Q: What does SCAN give for tungsten ruthenium nitride (WRuN2) (P3m1, no. 156)?
A: The density of states N(E) averaged over approximately EF ± 0.2 eV is 0.554 states/eV per atom.

Task: estimate the GGA-PBEsol result for ordered In0.5Al0.5Sb (Cm, no. 8) (+1% [001] uniaxial strain).
Answer: electron effective mass m* 0.04 m_0

Q: What does GGA-PBEsol give for lead calcium chloride (Pb2CaCl6) (I4/mmm, no. 139)?
A: The electron effective mass m* is 0.74 m_0.

Task: estimate the HSE06@PBE result for Sn3HfO8 (Pmmm).
Answer: theoretical Eg (direct) 3.385 eV

Q: What does GGA-PBEsol give for potassium gold yttrium chloride (K2AuYCl6) (Fm-3m, no. 225)?
A: The mh* (harmonic average over directions) is 0.744 m_0.

Q: What does PET-OMAD-S (machine-learned potential) give for titanium zirconium nitride (TiZr5N6) (P-6m2, no. 187)?
A: The formation energy is -1.9 eV per atom.

Q: What does PET-OMAD-S (machine-learned potential) give for CdZnSSe (P3m1) (+3.6% uniaxial strain along [0001], other dimensions held)?
A: The minimum optical phonon frequency ω_min at the Γ point (imaginary modes negative) is 51.07 cm⁻¹.

Task: estimate the GGA-PBE result for Ge3Sn8C3 (Cm, no. 8).
Answer: formation energy 0.7 eV per atom

Q: What does GW (G0W0@PBE) give for potassium thallium iodide (KTlI2) (P-3m1, no. 164)?
A: The theoretical Eg (direct) is 4.559 eV.

Q: What does r²SCAN give for 1T-HfS2 (P-3m1) (+1.5% biaxial strain in the (0001) plane)?
A: The electron effective mass m* is 0.67 m_0.

Task: estimate the GGA-PBEsol result for HfWO5 (I4mm) (remark: doubtful).
Answer: mh* (harmonic average over directions) 1.558 m_0

Task: estimate the Tersoff (force field) result for ordered Si0.5Ge0.5 (P3m1, no. 156).
Answer: Hill shear modulus 56.12 GPa, VRH Young's modulus 138.3 GPa, second-order elastic constant C11 169.8 GPa, second-order elastic constant C12 48.99 GPa, second-order elastic constant C13 39.87 GPa and second-order elastic constant C33 178.7 GPa

Task: estimate the GGA-PBEsol result for barium calcium zirconium oxide (Ba2CaZr3O9) (Cmmm, no. 65).
Answer: formation energy -3.3 eV per atom

Task: estimate the HSE06@PBE result for Cd3SSe2 (R3).
Answer: theoretical bandgap energy 1.5 eV

Q: What does DFT-LDA give for B5AlN6 (R3, no. 146) (remark: doubtful: it includes the strain energy of another functional's geometry)?
A: The formation energy is -1.5 eV per atom.

Q: What does GGA-PBE give for SnSi5C6 (P3m1, no. 156) ((0001) plane strained biaxially by +1.2%)?
A: The mh* (harmonic average over directions) is 0.625 m_0, the strain energy per atom is 4.827 meV atom⁻¹ and the average of the two in-plane principal stresses (tension taken as positive) is 5.648 GPa.

Q: What does SevenNet-0 (machine-learned potential) give for Ag2CoSnS4 (I-42m)?
A: The V/N is 23 Å³ per atom.

Q: What does SevenNet-l3i5 (machine-learned potential) give for titanium molybdenum aluminum carbide (Ti3Mo3Al2C4) (P3m1, no. 156)?
A: The minimum optical phonon frequency ω_min at the Γ point (imaginary modes negative) is 48.61 cm⁻¹.

Task: estimate the r²SCAN result for lanthanum bismuth aluminum oxide (La2BiAlO6) (C2/m, no. 12).
Answer: formation energy -3.0 eV per atom

Q: What does DFT-LDA give for Al3B3N5As (Amm2, no. 38)?
A: The density of states N(E) averaged over approximately EF ± 0.4 eV is 0.125 states/eV per atom.

Task: estimate the PW91 result for layered hexagonal aluminum nitride (at 10 GPa).
Answer: V/N 10 Å³ per atom
Measurements on AlN (P63mc) at ambient pressure find a volume of 10.43 Å³/atom (diffraction).

Q: What does GGA-PBE give for lithium magnesium manganese oxide (Li2MgMn3O8) (R-3m, no. 166)?
A: The formation energy is -2.0 eV per atom.

Q: What does r²SCAN give for L12 Pt3Zn (Pm-3m)?
A: The V/N is 15 Å³ per atom.
Measurements on it find a volume of 14.75 Å³/atom (diffraction).

Q: What does PBE+D3(BJ) give for cobalt tin hydride (CoSnH3) (Cmcm, no. 63) (+1.5% [001] uniaxial strain)?
A: The longest Co bond length in the first coordination shell is 1.619 Å and the mean transverse strain ε_trans is -0.263 %.